DFT results

tungsten molybdenum titanium silicide W$_{2}$MoTi$_{3}$Si$_{3}$ [I4mm, no. 107]; r2SCAN; volume 15.0 Å³/atom
Cd7ZnSe8 [P3m1]; PET-OMat-S (machine-learned potential); volume 29.1 Å³/atom
Cd₃SSeTe [P3m1, trigonal]; PBEsol; volume 29.0 Å³/atom
Ta$_{2}$N (tantalum heminitride) [P-3m1, no. 164]; PBEsol; volume 13.2 Å³/atom
RuPtInSb [Cm], +1.2% biaxial strain in the (001) plane; PBE; volume 20.0 Å³/atom
thallium strontium lead iodide Tl$_{2}$SrPbI$_{6}$ [C2/m, no. 12], (001) biaxial strain, ε = -4.5%; PBEsol; volume 38.6 Å³/atom
AlBNAs [P-6m2, no. 187]; PBEsol+D3; volume 16.0 Å³/atom
Hg$_{2}$STe [P-4m2, no. 115], (001) biaxial strain, ε = +0.5%; MACE-MPA-0 (machine-learned potential); volume 32.1 Å³/atom
2H-SiGe, uniaxially strained by +2% along [1-100]; r2SCAN; volume 21.6 Å³/atom
intermetallic YNbCoAu [Amm2, no. 38], external pressure of 3 GPa; MACE-MPA-0 (machine-learned potential); volume 18.5 Å³/atom
half-Heusler titanium nickel stannide; SCAN; volume 16.9 Å³/atom [lab value: volume 17.44 Å³/atom (diffraction)]
Mg2Zn2SeTe3 [R3m]; PET-OMAD-S (machine-learned potential); volume 28.8 Å³/atom
Al$_{2}$In$_{4}$B$_{2}$Sb$_{3}$As$_{5}$ [C2, no. 5]; r2SCAN; volume 25.0 Å³/atom
cristobalite-type boron orthophosphate; PBE+D3; volume 10.6 Å³/atom [lab value: volume 10.38 Å³/atom (diffraction)]
W5Ta [Cmmm]; PBE; volume 16.4 Å³/atom
cesium silver titanium fluoride Cs$_{2}$AgTiF$_{6}$ [Fm-3m, no. 225]; SevenNet-l3i5 (machine-learned potential); volume 22.6 Å³/atom
HgCdSTe [P4/mmm, no. 123]; PET-MAD-S 1.6 (machine-learned potential); volume 24.7 Å³/atom
Nb3VC2 [P3m1]; PBE; volume 13.4 Å³/atom
ScBiO3 [R3c]; PBE; volume 14.1 Å³/atom [lab value: ScBiO3 (C2): volume 13.73 Å³/atom (diffraction)]
Nb4Se3 [R-3m]; PBE; volume 18.9 Å³/atom
chromium iron boride CrFeB$_{8}$ [C2/m, no. 12]; PET-OMat-S (machine-learned potential); volume 7.4 Å³/atom
CO$_{2}$ (carbon dioxide) [P6$_{2}$22, no. 180]; PBE; volume 8.2 Å³/atom [lab value: CO2 (Pa-3): volume 14.82 Å³/atom (150 K, diffraction)]
tungsten molybdenum nitride WMo$_{3}$N$_{4}$ [P6$_{3}$mc, no. 186], (0001) biaxial strain, ε = +1%; PBEsol; volume 10.0 Å³/atom
GeSSe [P3m1, no. 156]; PBE+D3(BJ); volume 20.8 Å³/atom
Mo$_{4}$S$_{3}$Se$_{5}$ [P3m1, no. 156]; PBE+D3(BJ); volume 18.8 Å³/atom
Al$_{3}$PAs$_{2}$ [Imm2, no. 44], uniaxially strained by +2% along [010]; PBEsol; volume 22.2 Å³/atom
magnesium cadmium zinc sulfide MgCd$_{2}$ZnS$_{4}$ [P3m1, no. 156], (0001) biaxial strain, ε = +1.5%; PET-OMAD-S (machine-learned potential); volume 23.2 Å³/atom
rhombohedral Mn₂NiCdSb₂ [R3m], ε_biax = -1% in the (101̄0) plane; PBEsol; volume 19.8 Å³/atom
Zn$_{5}$Hg$_{2}$S$_{6}$Se [R3m, no. 160], (0001) biaxial strain, ε = -1.5%; WC; volume 21.2 Å³/atom
Ni$_{5}$Ge$_{2}$Si$_{3}$ [C2/m, no. 12]; PBEsol; volume 12.5 Å³/atom
cassiterite (stannic oxide); PBEsol; volume 12.2 Å³/atom [lab value: volume 11.91 Å³/atom (diffraction)]
intermetallic AlGa [P4/mmm, no. 123], external pressure of 8 GPa; r2SCAN; volume 15.1 Å³/atom